Simulation summary

Calculations on CuTaO₃ in No. 63 with PBEsol yield a computed largest E_g near the Fermi energy of 1.565 eV and a computed energy of the lowest unoccupied state relative to the highest occupied state of 1.565 eV. Measurements on CuTaO3 (R-3c) find a band gap of 2.23 eV (powder, diffuse reflectance).